Calculated properties

Formula; Symmetry; Case; Functional; Remark; Result; measured
Zr₃NbC₂N₂; #166; neutral zirconium-site vacancy (next to 3 C and 3 N), 32 atoms per supercell; r2SCAN; -; "average outward displacement of the defect's nearest neighbors 0.086 angstrom; maximum host-atom displacement 0.144 angstrom"; -
beta1-Cu3Al; Fm-3m; Hf substituting for Al, 1 in 8; PBEsol+SOC; -; electronic DOS in a window of about ±0.4 eV centered on the Fermi energy 0.326 states/eV per atom; -
Ni₆SiS₂ (1 0 0) surface; #107; 3.5-Å-thick slab; PBEsol; -; E_vac − E_F 4.8 eV; -
LiCaCoH₆; #216; -; PBEsol; -; cell volume per atom 8 Å³/atom; -
Mo4Ni3; P6/mmm; -; BEEF-vdW; -; "electronic DOS in a window of about ±0.4 eV centered on the Fermi energy 1.208 states/eV per atom; Voigt–Reuss–Hill shear modulus 87.54 GPa; modulus of elasticity (Hill average) 233.6 GPa; c11 350.5 GPa; c12 223.6 GPa; c13 122.8 GPa"; -
CaAlSiH; P3m1; (11-20) surface, 10.3 Å film; TASK; -; conduction band minimum below the vacuum level 3.1 eV; -
ScInGa2N4; C2/m; Cd substituting for Ga, 1 in 8; MACE-MPA-0+D3(BJ) (machine-learned potential); -; energy of substitution 1.8 eV; -
Cr₄ZnC₂P; #187; aluminum at the zinc position, substituted fraction x = 1/4; HSE06; -; "electronic DOS in a window of about ±0.4 eV centered on the Fermi energy 0.318 states/eV per atom; spin polarization around the Fermi energy -9.04 %; total spin magnetic moment of the cell 38.96 μ_B; largest single-site spin moment (m_max) 2.671 μ_B"; -
Mo4Se2STe5; Cm; -; HSE06@PBE; -; calculated energy gap 0.9 eV; -
AlB2-type magnesium diboride; -; lutetium at the magnesium position, substituted fraction x = 1/24; HSE06; -; energy of substitution -1.6 eV; -
CrMo₃C₂N₂; #156; -; HSE06; -; electronic DOS in a window of about ±0.4 eV centered on the Fermi energy 0.293 states/eV per atom; -
MoPd2Ge3; Pmc21; -; PET-OMat-S (machine-learned potential); without LO-TO splitting; maximum zone-center phonon frequency (no LO-TO splitting) 261 cm^-1; -
bismuth indate; #161; -; HSE06; -; cell volume per atom 15 Å³/atom; BiInO3 (Pna21): volume = 13.99 Å³/atom (diffraction)
L12 PdCu₃; #221; molybdenum at the palladium position, doped with 25% molybdenum; LDA (VWN); -; electronic DOS in a window of about ±0.4 eV centered on the Fermi energy 0.635 states/eV per atom; -
In₅AlAs₆; #6; tin at the indium position (site 5 of 5), substituted fraction x = 1/10; SCAN+rVV10; doubtful: it includes the strain energy of another functional's geometry; energy of substitution 1.1 eV; -
InGaZnO4; R3m; Nb substituting for Ga, 1 in 4; GAM; doubtful; "total spin magnetic moment of the cell 0.306 μ_B; largest single-site spin moment (m_max) 0.266 μ_B"; -
Na₃Fe₃Se₆H₂O₂₂; #1; closely spaced dopants; LDA+U; doubtful: it includes the strain energy of another functional's geometry; pair interaction energy (negative = attractive) -0.528 eV; -
Cu₂SiS₃; #36; -; HSE06; -; cell volume per atom 18 Å³/atom; -
WMo₃Ru₁₂; #187; neutral antisite tungsten on the ruthenium sublattice (next to 2 Mo, 8 Ru and 2 W), 48 atoms per supercell; PBEsol; -; electronic DOS in a window of about ±0.4 eV centered on the Fermi energy 0.951 states/eV per atom; -
Ag₂CdP₂S₆; -; two-dimensional crystal; vdW-DF2; -; valence band maximum below the vacuum level 6.4 eV; -
CrIr₅; #123; -; PBEsol; -; "electronic DOS in a window of about ±0.2 eV centered on the Fermi energy 0.914 states/eV per atom; Voigt–Reuss–Hill shear modulus 225.5 GPa; modulus of elasticity (Hill average) 562.0 GPa; c11 726.0 GPa; c12 146.5 GPa; c13 244.4 GPa"; -
Ba₄SSe₃; #166; neutral antisite selenium on the sulfur sublattice, 32 atoms per supercell; LDA; -; "calculated widest DOS gap near the Fermi level E_F 2.174 eV; calculated energy separation between the highest filled and lowest empty states 2.174 eV"; -
PtAu5Ag4; P4/mmm; (110) surface, 8.1 Å film; PBEsol; -; E_vac − E_F 4.9 eV; -
Sr2Au4AgZn3; C222; Ni substituting for Zn (5-fold site), 1 in 9; r²SCAN+rVV10; -; electronic DOS in a window of about ±0.4 eV centered on the Fermi energy 0.398 states/eV per atom; -
CZTSe; #121; platinum at the tin position, substituted fraction x = 1/4; HSE06; -; calculated energy separation between the highest filled and lowest empty states 0.000 eV; -
Hf₆CrPb₂; #189; -; OFR2; -; calculated energy gap 0.0 eV; -
In₂Ga₂N₃As; #8; -; r2SCAN; -; cell volume per atom 16 Å³/atom; -
SrMg₄AgZn₂; #166; indium at the silver position, substituted fraction x = 1/4; LDA; -; electronic DOS in a window of about ±0.4 eV centered on the Fermi energy 0.435 states/eV per atom; -
Hf₂Se₃Te; #6; antimony at the selenium position (site 2 of 3), substituted fraction x = 1/12; rVV10; -; energy of substitution 2.3 eV; -
Mg₂Ir₃Sb (10-10) surface; #164; 15.3-Å-thick slab; r2SCAN; -; surface energy 1.6 J/m^2; -
C54 titanium disilicide; #70; -; r²SCAN+SOC; -; electronic DOS in a window of about ±0.4 eV centered on the Fermi energy 0.346 states/eV per atom; -
HgO; C2/c; -; r²SCAN+D3(BJ); -; conduction-band effective mass 0.78 m0; -